DFT results

r²SCAN predicts that F1 N5 Y6 (C2/m, No. 12) has a mean atomic volume of 14.7 Å³ per atom. r²SCAN gives Mg1 O8 Ti4 (F-43m, No. 216) a mean atomic volume of 11.5 Å³ per atom. r²SCAN predicts that Mn2 O5 V1 (C2/c, No. 15) has a mean atomic volume of 12.2 Å³ per atom. optB86b-vdW gives Ir1 La4 (I41/amd, No. 141) a mean atomic volume of 33.4 Å³ per atom. r²SCAN gives SrAgP (P63/mmc) a mean atomic volume of 23.3 Å³ per atom. In the lab, it shows a volume of 23.09 Å³/atom (diffraction). r²SCAN predicts that fluorcaphite (SrCa4(PO4)3F) has a mean atomic volume of 12.7 Å³ per atom. r2SCAN+rVV10 gives P5 Y6 (C2/m, No. 12) a mean atomic volume of 24.3 Å³ per atom. PBEsol gives B2 C1 Co2 Y1 (I4/mmm, No. 139) a mean atomic volume of 10.4 Å³ per atom. r²SCAN predicts that Ir1 Sn1 Te1 (P21/c, No. 14) has a mean atomic volume of 22.7 Å³ per atom. r2SCANh gives Ta3O7F (Cmm2) a mean atomic volume of 12.0 Å³ per atom. HSE06 predicts that KIO4 (I41/a) has a mean atomic volume of 17.9 Å³ per atom. In the lab, KIO4 (I41/a) shows a volume of 17.49 Å³/atom (diffraction). r²SCAN gives K2 S3 Sn1 (P-1, No. 2) a mean atomic volume of 30.2 Å³ per atom. r²SCAN gives Al1 O1 Sc3 (Pm-3m, No. 221) a mean atomic volume of 16.7 Å³ per atom. HSE06 gives Ca3 In2 O6 (Pmc21, No. 26) a mean atomic volume of 13.3 Å³ per atom. r²SCAN gives Al1 S6 Y3 (Cmc21, No. 36) a mean atomic volume of 22.9 Å³ per atom. r2SCAN+rVV10 gives Pb3 Se4 Tl1 (Pm-3m, No. 221) a mean atomic volume of 28.5 Å³ per atom. r²SCAN gives TiVGaN (P-3m1) a mean atomic volume of 12.2 Å³ per atom. r2SCAN+U+rVV10 predicts that Cr1 O5 Ta1 (P4/n, No. 85) has a mean atomic volume of 12.6 Å³ per atom. r²SCAN predicts that Mg1 Rh2 Y6 (Immm, No. 71) has a mean atomic volume of 26.5 Å³ per atom. r2SCAN+rVV10 predicts that O8 Se2 Si1 (C2/c, No. 15) has a mean atomic volume of 12.9 Å³ per atom. r²SCAN gives C1 Mn3 Si1 (Cmcm, No. 63) a mean atomic volume of 10.9 Å³ per atom. r2SCAN+U predicts that In2 Mn1 Ni1 O6 (P21/c, No. 14) has a mean atomic volume of 10.4 Å³ per atom. r²SCAN gives Na4 O5 Te1 (P-1, No. 2) a mean atomic volume of 12.1 Å³ per atom. Measurements on it find a volume of 11.88 Å³/atom (diffraction). r²SCAN gives Ca1 Cu3 Mn2 O12 Ru2 (C2/m, No. 12) a mean atomic volume of 9.8 Å³ per atom.